Calculations on Y2InGaO6 (P-6m2) with DFT-PBEsol yield a m<sub>h</sub>* (harmonic average over directions) of 1.156 m_e.

Calculations on double perovskite La2CrFeO6 (R-3) (-2% uniaxial strain along [0001]) with DFT-PBE (remark: not the ground state) yield a magnetic moment per atom of 0.75 Bohr magnetons per atom.

With DFT-r2SCAN, we obtain for Na<sub>9</sub>Sn<sub>4</sub> (Cmcm, no. 63) (+2% (001) biaxial strain) a longest Na–X distance (X = first-shell neighbor) of 4.095 Å and an out-of-plane strain ε<sub>⊥</sub> for the (001) orientation of -0.177 %.

With DFT-r2SCAN, we obtain for CaPtZnGa (R3m, no. 160) (remark: doubtful: it includes the strain energy of another functional's geometry) a formation enthalpy of -0.71 eV atom⁻¹.

With rev-vdW-DF2, we obtain for InGa<sub>2</sub>P<sub>3</sub> (I-4m2, no. 119) (uniaxial [100] strain of -2.4%) a conduction-band effective mass of 0.07 m_e.

Calculations on C40 VSi<sub>2</sub> with DFT-r2SCAN yield a near-Fermi-level density of states (DOS, window half-width ≈ 0.2 eV) of 0.546 states/eV per atom.

With PBE+D3(BJ), we obtain for W<sub>3</sub>MoSe<sub>4</sub>Te<sub>4</sub> (Pmm2, no. 25) (+2% axial strain along [001] at fixed cross-section) a m<sub>h</sub>* (harmonic average over directions) of 1.144 m_e, an E<sub>strain</sub> of 4.075 meV per atom and an axial stress under uniaxial loading (tensile positive) of 2.959 GPa.

Calculations on GaSbSeTe<sub>2</sub> (R3m, no. 160) with DFT (LDA) yield a near-Fermi-level density of states (DOS, window half-width ≈ 0.2 eV) of 0.186 states/eV per atom, a single-crystal elastic constant C11 of 58.01 GPa, a single-crystal elastic constant C12 of 52.25 GPa, a single-crystal elastic constant C13 of 23.15 GPa, a single-crystal elastic constant C33 of 42.13 GPa and a single-crystal elastic constant C44 of -4.08 GPa.

Calculations on Ge<sub>2</sub>SbGaTe<sub>5</sub> (P3m1, no. 156) with PET-MAD-S 1.6 (machine-learned potential) (remark: doubtful: it includes the strain energy of another functional's geometry) yield a formation enthalpy of -0.11 eV atom⁻¹.

With DFT-PBEsol, we obtain for CdPbO<sub>2</sub> (P2<sub>1</sub>/m, no. 11) a formation enthalpy of -0.94 eV atom⁻¹.

With MACE-MPA-0 (machine-learned potential), we obtain for Cu₂AsBr (R3m) (remark: doubtful: it relaxed to a cell whose proportions differ from the given one's by over 8%) a formation enthalpy of -0.05 eV atom⁻¹.

Calculations on ramsdellite MnO2 (Pnma) with DFT-r2SCAN yield a maximum local spin moment of 2.778 μ_B. As measured, MnO2 (rutile, P42/mnm) has an ordered moment of 2.34 μB (for Mn, neutron scattering).

Calculations on a nanosheet of GaS with HSE06@PBE yield a calculated bandgap energy of 3.47 eV.

With DFT-HSE06, we obtain for Ge2BiSbTe5 (Cm) (-2.25% biaxial strain in the (001) plane) a calculated bandgap energy of 0.36 eV.

With MACE-MPA-0 (machine-learned potential), we obtain for TaWMoRu (F-43m) (+1% biaxial strain in the (001) plane) a volume of 16.0 Å³ per atom.

Calculations on Sn3ZnO4 (Cmmm) with MACE-MPA-0 (machine-learned potential) (remark: without LO-TO splitting) yield a highest phonon wavenumber at q = 0 (without LO–TO splitting) of 355 1/cm.

Calculations on Ca<sub>2</sub>PbZrO<sub>6</sub> (Fm-3m, no. 225) with DFT-PBE yield a volume of 14.6 Å³ per atom.

With vdW-DF-C09, we obtain for Sn<sub>5</sub>C<sub>3</sub> (P-43m, no. 215) (remark: without LO-TO splitting) a highest phonon wavenumber at q = 0 (without LO–TO splitting) of 471 1/cm.

With MACE-MPA-0 (machine-learned potential), we obtain for H2TaNbO6 (R-3) (remark: without LO-TO splitting) a highest phonon wavenumber at q = 0 (without LO–TO splitting) of 1250 1/cm.

Calculations on MnTe (R-3m, no. 166) with BLYP yield a volume of 26.3 Å³ per atom. Experiment gives MnTe (P63/mmc) a volume of 25.25 Å³/atom (diffraction).

With r²SCAN+D3(BJ), we obtain for Al3B3N4As2 (P3m1) (at 1.5 GPa) an a-axis lattice constant of 2.937 Å, a lattice parameter c of 20.03 Å, a mass density of 3.543 g/cm3, an avg. NN distance r<sub>NN</sub> of 1.837 Å, a distance from arsenic to the closest atom in its first coordination shell of 2.039 Å and a longest As–X distance (X = first-shell neighbor) of 2.504 Å.

With PBE+D3(BJ), we obtain for PdAs<sub>2</sub> (I4/mmm, no. 139) (+1.2% (001) biaxial strain) a lowest q = 0 optical phonon frequency ν<sub>opt</sub> (minus sign if imaginary) of 25.63 1/cm.

Calculations on InSn<sub>3</sub> (Fm-3m, no. 225) (uniaxial [111] strain of +0.8%) with DFT (LDA) yield a near-Fermi-level density of states (DOS, window half-width ≈ 0.2 eV) of 0.565 states/eV per atom.

With PBE+D3(BJ), we obtain for Sb2SSeTe (R3m) (-0.75% biaxial strain in the (0001) plane) an a-axis lattice constant of 4.027 Å, a lattice parameter c of 28.43 Å, a mass density of 6.014 g/cm3, an avg. NN distance r<sub>NN</sub> of 2.849 Å, a distance from sulfur to the closest atom in its first coordination shell of 2.704 Å and a longest S–X distance (X = first-shell neighbor) of 2.704 Å.